Y6In2CO in Fm-3m, neutral C interstitial, 30-atom cell, from the pure elements; DFT (PBEsol); defect formation energy: 0.9 eV
Hf₂Pt₉Bi in P4/mmm, no. 123; OFR2; DOS within ~0.4 eV of EF: 0.437 states/eV per atom
Ca₄Cu₃Al in Pmm2, no. 25, lithium-for-copper substitution (site 1 of 3), 1-in-12 replacement; DFT (PBEsol); substitution energy: 0.3 eV
AuSnSb in P2₁3, no. 198, (001) slab, 10.0 Å thick; r2SCAN+SOC (remark: doubtful: it includes the strain energy of another functional's geometry); E_surf: 0.5 J/m²
Mg2MnI3Br3 in P1; r2SCAN+rVV10; B0: 19 GPa
Sr₂CoCuP₂ in P-6m2, no. 187, (11-20) slab, 3.9 Å thick; DFT (PBEsol); calculated electronic band gap: 0.0 eV
PdAg₅Sn₂ in P3m1, no. 156, (11-20) slab, 7.7 Å thick; DFT-LDA; workfunction: 4.4 eV
fluorite-type platinum dialuminide, (311) slab, 3.6 Å thick; r2SCAN+SOC; DOS within ~0.2 eV of EF: 0.663 states/eV per atom
Mg₂Pd₃As₂ in C2/m, no. 12; mTASK; calculated electronic band gap: 0.0 eV
ordered Hf₀.₅Zr₀.₅NbSn in I4mm, no. 107; DFT (PBEsol); B0: 137 GPa
M-YTaO4 in C2/c, Sr substituting for Ta, 1 in 4; PBEsol+SOC; calculated largest spacing between adjacent energy levels near the Fermi level: 3.016 eV; calculated ε(lowest unoccupied) − ε(highest occupied): 0.000 eV; vs observed: undoped YTaO4 (C2/c): band gap 5.0 eV (transmittance)
Si₄C₃Sn in R3m, no. 160, (11-20) slab, 6.6 Å thick; r2SCAN meta-GGA; DOS within ~0.2 eV of EF: 0.129 states/eV per atom
Zr₂Ti₄NbN₇ in Immm, no. 71, manganese-for-titanium substitution (site 1 of 2), doped with 12.5% manganese; HSE06 hybrid DFT; DOS within ~0.4 eV of EF: 0.287 states/eV per atom; spin polarisation in the vicinity of the Fermi level: -1.58 %; net μ_spin per cell: 4.542 μ_B; maximum local spin moment: 4.187 μ_B
Ti4Co5Ag in P4/mmm, (110) surface, 4.2 Å film; BEEF-vdW; workfunction: 4.2 eV
ordered Ta₀.₁Nb₀.₉ in P4/mmm, no. 123, (101) slab, 6.4 Å thick; MACE-MPA-0 (machine-learned potential); E_surf: 2.2 J/m²
Ir₃Se₂Te₄ in C2/m, no. 12, (110) slab, 7.7 Å thick; DFT-LDA; workfunction: 5.1 eV
Zr₄Ti₃N₇ in P-1, no. 2; r2SCAN meta-GGA; DOS within ~0.4 eV of EF: 0.377 states/eV per atom
HgSn₃SbAs in P2₁/m, no. 11; MACE-MPA-0 (machine-learned potential); polycrystalline shear modulus in the Voigt-Reuss-Hill approximation: 11.30 GPa; polycrystalline Young's modulus (Hill): 30.41 GPa; Poisson's ratio (Voigt–Reuss–Hill average): 0.346; polycrystalline longitudinal sound velocity: 2.533 km/s; polycrystalline shear wave velocity: 1.230 km/s; Debye temperature from elastic constants: 135.6 K
CaRhAsF in P4/nmm, no. 129, (101) slab, 10.8 Å thick; DFT (PBEsol); DOS within ~0.2 eV of EF: 0.239 states/eV per atom
Cr₂CoGe in F-43m, no. 216; r2SCAN meta-GGA (remark: doubtful); net magnetic moment μ: 0.3 Bohr magnetons per atom
BaIrGeO₆ in P312, no. 149, (11-20) slab, 7.7 Å thick; DFT (PBEsol) (remark: not the ground state); calculated electronic band gap: 0.0 eV
YFeCrSi₂ in I-4m2, no. 119; PET-OMat-S (machine-learned potential); B0: 121 GPa
YSc₂In₃N₆ in P4mm, no. 99, neutral indium on the yttrium site, supercell of 48 atoms; DFT-LDA; calculated largest spacing between adjacent energy levels near the Fermi level: 0.369 eV; calculated ε(lowest unoccupied) − ε(highest occupied): 0.369 eV
ordered Ga₀.₈Al₀.₂P₀.₈As₀.₂ in I-4m2, no. 119; DFT (PBEsol); average volume per atom: 21 Å^3/atom
MgHf₄Se₈ in R-3m, no. 166, zirconium-for-hafnium substitution (site 1 of 2), 1-in-8 replacement; MACE-MPA-0 (machine-learned potential); substitution energy: -0.2 eV
CuAsO₂ in C2, no. 5; r2SCAN meta-GGA; polycrystalline shear modulus in the Voigt-Reuss-Hill approximation: 29.75 GPa; polycrystalline Young's modulus (Hill): 73.31 GPa; Poisson's ratio (Voigt–Reuss–Hill average): 0.232; polycrystalline longitudinal sound velocity: 4.208 km/s; polycrystalline shear wave velocity: 2.485 km/s; Debye temperature from elastic constants: 334.7 K
Ag₇In in Fm-3m, no. 225, cadmium-for-indium substitution, 1-in-4 replacement; r2SCAN meta-GGA; lattice parameter a: 8.283 Å; mean dopant-site bond length (CN = 12): 2.919 Å; relative variation of the volume per atom: -0.193 %
CaPdAlSi₂ in I-4m2, no. 119; DFT (PBEsol); DOS within ~0.4 eV of EF: 0.212 states/eV per atom
W4MoS6Te4, Br substituting for S (site 2 of 6) in a sheet, 1 in 18; r2SCAN meta-GGA; substitution energy: 1.6 eV
SrPt2InSb in P21/m, (010) surface, 6.8 Å film; TM; workfunction: 3.8 eV
Na₂HgSnSe₄ in I-4, no. 82; r2SCAN+D3(BJ); hole effective mass mh* harmonically averaged over directions: 0.567 m₀
Cs₂NH₅ in Cm, no. 8, (010) slab, 6.6 Å thick; DFT (PBEsol); ionisation energy: 3.4 eV